{"compound": "Zr4PSe5", "space_group": "C2/m", "method": "r²SCAN", "atomic volume [Å³/atom]": 23}
{"compound": "Ba2AgIn7", "space_group": "P-4m2", "method": "PET-OMAD-S (machine-learned potential)", "atomic volume [Å³/atom]": 28}
{"compound": "Hf3Zr3GaBi2", "space_group": "P-62m", "system": "+3% isotropic strain within the (11-20) plane", "method": "r²SCAN", "atomic volume [Å³/atom]": 23}
{"compound": "paratellurite (TeO2)", "system": "uniaxial strain ∥ [001]: -2%", "method": "r²SCAN", "atomic volume [Å³/atom]": 15, "experiment": "unstrained TeO2 (P41212): volume 14.70 Å³/atom (diffraction)"}
{"compound": "CrSn3", "space_group": "I4/mmm", "method": "r²SCAN", "atomic volume [Å³/atom]": 24}
{"compound": "ZrNi2Si2", "space_group": "I4/mmm", "system": "-1% isotropic strain within the (001) plane", "method": "r²SCAN", "atomic volume [Å³/atom]": 13, "experiment": "unstrained ZrNi2Si2 (I4/mmm): volume 13.61 Å³/atom (diffraction)"}
{"compound": "Nb5Mn3", "space_group": "P4/mmm", "method": "DFT-LDA", "atomic volume [Å³/atom]": 14}
{"compound": "NbRuCu", "space_group": "I4mm", "method": "SG4", "atomic volume [Å³/atom]": 14}